We ran SevenNet-l3i5 (machine-learned potential) on orthorhombic CsGe3P3 (Pmc21) (remark: doubtful: it relaxed to a cell whose proportions differ from the given one's by over 8%) and found that its shear modulus (Hill average) is 6.79 GPa, its Young's modulus (Hill average) is 18.17 GPa, its Poisson's ratio (Hill average) is 0.339, its longitudinal speed of sound in a polycrystal is 2.664 km/s, its transverse speed of sound in a polycrystal is 1.315 km/s and its elastic Debye temperature is 146.8 K.
We ran r²SCAN on rock-salt lead telluride (+2.4% uniaxial strain along [001]) and found that its lowest optical phonon at the zone centre (negative if imaginary) is -37.39 cm⁻¹.
We ran GGA-PBE on a 2D sheet of SnTiS4 and found that its density of states within about 0.2 eV of the Fermi level is 0.134 states/eV per atom.
We ran GGA-PBE on monoclinic ordered In0.5Ga1.5O3 (Cm) (+3% biaxial strain in the (001) plane) and found that its electron effective mass is 0.19 m_e.
When orthorhombic NbInTe4 (Imma) is calculated with r²SCAN, the density is 6.161 g/cm³, the mean distance to the nearest neighbour is 2.836 Å, the lattice constant a is 7.490 Å, the lattice constant b is 8.560 Å, the lattice constant c is 12.07 Å and the mean distance from the In site to its 6 nearest neighbours is 2.988 Å.
When AgGaOS (Pmm2) is calculated with PET-MAD-S 1.6 (machine-learned potential), the volume is 17.2 Å³/atom.
When hexagonal PdAu (P63/mmc) is calculated with GGA-PBEsol, the density of states within about 0.2 eV of the Fermi level is 1.076 states/eV per atom.
We ran DFT-LDA on orthorhombic MoW2NbSe8 (Pmm2) (-1.2% uniaxial strain along [001]) (remark: doubtful: the average over energy may be far from the value at the Fermi level itself, and can even change the other way) and found that its density of states within about 0.4 eV of the Fermi level is 0.270 states/eV per atom.
We ran PET-OMat-S+D3(BJ) (machine-learned potential) on rhombohedral ordered InSe0.5S0.5 (R3m) (+0.75% uniaxial strain along [0001]) and found that its volume is 27.9 Å³/atom.
We ran GGA-PBE on a 2D sheet of platinum diselenide and found that its ionization potential is 5.78 eV.
When trigonal PtNbSSe3 (P3m1) is calculated with RPBE (remark: doubtful: it includes the strain energy of another functional's geometry), the formation energy is -0.48 eV/atom.
In experiments on unstrained SnS2 (CdI2 type (C6), P-3m1), the smallest direct gap is 2.88 eV (direct transition, optical absorption). When cubic tin disulfide (Fd-3m) (+1% biaxial strain in the (001) plane, other dimensions held) is calculated with HSE06@PBE, the theoretical smallest direct gap is 2.074 eV.
When monoclinic ordered CsGeBr1.5I1.5 (Cm) is calculated with GW (G₀W₀@PBEsol), the theoretical smallest direct gap is 0.934 eV.
Measurements on unstrained BaTiO3 (Pm-3m) find a volume of 12.86 Å³/atom (diffraction). We ran PET-OMAD-S (machine-learned potential) on cubic barium titanate (Pm-3m) (-2.4% uniaxial strain along [111]) and found that its volume is 12.4 Å³/atom.
When trigonal ZnCdMgS3 (P3m1) is calculated with GGA-PBE, the theoretical band gap is 1.65 eV.
When orthorhombic AgIr (Cmmm) (on the lattice of IrCu) is calculated with WC, the density of states within about 0.2 eV of the Fermi level is 0.948 states/eV per atom and the mean Fermi velocity is 4.588 10⁵ m/s.
In the lab, unstrained TiO2 (anatase, I41/amd) shows a band gap of 3.2 eV. When anatase TiO2 (I41/amd) (+2% biaxial strain in the (001) plane) is calculated with DFT-LDA, the theoretical band gap is 1.82 eV.
As measured, LaTe (Fm-3m) has a bulk modulus of 60.6 GPa. When rock-salt lanthanum monotelluride is calculated with DFT-LDA, the bulk modulus is 67 GPa.
Measurements on Bi2Te3 (tellurobismuthite, R-3m) find a band gap of 0.15 eV. When monoclinic bismuth telluride (C2/c) is calculated with DFT-LDA (remark: doubtful: the gap is so narrow that the bands may be crossed or inverted), the theoretical band gap is 0.02 eV.
We ran LDA (VWN) on tetragonal AuLi3I4 (I4/mmm) and found that its density of states within about 0.2 eV of the Fermi level is 0.092 states/eV per atom.
We ran GGA-PBEsol on monoclinic AlGaIn2S5O (Cm) and found that its volume is 18.9 Å³/atom.
When WVC2 (Pmm2) (+1% biaxial strain in the (001) plane) is calculated with optB88-vdW, the volume is 10.1 Å³/atom.
We ran PET-OMAD-S (machine-learned potential) on TiHfCN (R-3m) (-1% uniaxial strain along [11-20]) and found that its energy relative to the unstrained cell is 1.303 meV/atom and its uniaxial stress, positive in tension is -3.885 GPa.
When tetragonal LiCu4PBi2 (P4/mmm) is calculated with PET-MAD-S 1.6 (machine-learned potential), the formation energy is 0.02 eV/atom.